Computed values

PbTi2SnO6 (space group Amm2), element: O by r²SCAN-L → mean ¹⁷O NMR shielding constant -251 ppm, range of ¹⁷O NMR shieldings across sites 338 ppm
Nb2VC2(2 0 -1) (space group C2/m) by r2SCAN meta-GGA → vacuum work function 3.90 eV
MgPtIn(1 1 1) (space group F-43m) by r2SCAN meta-GGA → r2SCAN E_ads(H2O, molecular) -0.81 eV
Zr3NiN(1 3 0) (space group Cmcm), non-spin-polarized by r2SCAN meta-GGA → vacuum work function 3.70 eV
MgB2O4 (space group P21/c) by r2SCAN meta-GGA → calculated band gap Eg 7.00 eV
hafnia (HfO2) (space group P4_2/nmc) by r²SCAN+rVV10 → magnetic moment 0.00 Bohr magnetons per atom
monocalcium aluminate (CaAl2O4) (space group Pna2_1) by r2SCAN meta-GGA → shear modulus G 50 GPa, Young's modulus 128 GPa
V6PdGa(2 1 1) (space group Pm-3) by r2SCAN meta-GGA → surface energy γ 2.38 J/m²
HgCdTeS (space group Pmc2_1), neutral V_Cd defect, Cd-rich regime by r²SCAN+rVV10 → ΔEf 2.40 eV
CaPb2 (space group I41/amd) by r²SCAN+rVV10 → magnetic moment 0.00 Bohr magnetons per atom
NbRhSn half-Heusler(1 1 1) by r²SCAN+rVV10 (remark: may be polar) → surface energy γ 2.25 J/m²
digallium triselenide (Ga2Se3) (space group P-3m1), (11-23) slab by r²SCAN+rVV10 (remark: perhaps lowered by a distortion) → surface energy γ 0.21 J/m²
Mg7HgCd8Te8Se8 (space group P1) by HSEsol → bandgap calculated with spin–orbit coupling (SOC) 1.21 eV, density 5.04 g/cm^3, energy relative to competing phases 72 meV/atom
Nb4MoSe10 (space group R3m) by r2SCAN meta-GGA → elongation of the Wulff shape 1, largest {hkl} Wulff area fraction 89 %
Tl5Hg2I4Br5 (space group I4/mcm) by r²SCAN+rVV10 → V/N 34.4 Å³/atom [experimental value: volume = 34.62 Å³/atom (293 K, diffraction)]
Ba3OsN3 (space group P6_3/m) by r²SCAN+rVV10 → energy advantage of parallel spin alignment over the best alternative arrangement -54 meV per magnetic atom
NaCa7Sn4Se16 (space group C2/m) by HSEsol → E_f -1.29 eV per atom
GaSiTe (space group R-3m) by r²SCAN+D4 → K0 33 GPa
FeB-type LaCu by r²SCAN, from the Fermi surface → mean plasma frequency 2.47 eV
Mg2NiIrO6 (space group P21/c) by r2SCAN meta-GGA → E_f -1.70 eV per atom
ordered Ga0.75Al0.25N (space group Pm) by the study of doping limits (r²SCAN+rVV10, against HSE06's band edges) → depth of the n-type pinning level below the bottom of the conduction band -0.84 eV, p-type Fermi-level pinning energy above the valence-band maximum 0.15 eV, max(n-type doping limit below CBM, p-type doping limit above VBM) 0.15 eV
Y2Ni2In (space group P4/mbm) by r2SCAN meta-GGA → E_f -0.50 eV per atom
O'3-sodium nickelate(1 0 -1) by DFT (PBEsol) → surface energy γ 0.37 J/m²
YMgZn(11-20) (space group P-62m) by r2SCAN meta-GGA → surface energy γ 1.16 J/m²
LiLaSb (space group P-6m2) by r²SCAN+rVV10 → maximum local magnetic moment 0.31 μ_B, magnetisation μ0M 0.13 T, magnitude of the spin polarization at the Fermi level 37 %, energy advantage of parallel spin alignment over the best alternative arrangement 7 meV per magnetic atom
CaNiAs2 (space group Cmcm) by r2SCAN meta-GGA → magnetic moment 0.00 Bohr magnetons per atom
stannite Cu2CdSiTe4 (space group I-42m) by r²SCAN+rVV10 → shear modulus G 24 GPa, Young's modulus 62 GPa
NiGeO3 (space group R-3) by r²SCAN+U → density 6.18 g/cm^3, energy relative to competing phases 25 meV/atom
CuGaOS (space group P21/c) by HSE06 hybrid DFT → calculated minimum vertical gap between the valence and conduction bands 1.16 eV, bandgap calculated with spin–orbit coupling (SOC) 1.16 eV, density 4.39 g/cm^3, energy relative to competing phases 56 meV/atom
MnPdAs (space group F-43m) by r2SCAN meta-GGA → density 7.39 g/cm^3, energy relative to competing phases 52 meV/atom, E_coh per atom 3.80 eV per atom, density of states at the Fermi level 0.33 per eV per atom
LaNi2AsN (space group Cmcm) by r2SCAN meta-GGA → shear modulus G 78 GPa, Young's modulus 200 GPa
CoIn12V3O28 (space group Imm2) by r2SCAN meta-GGA → E_f -1.88 eV per atom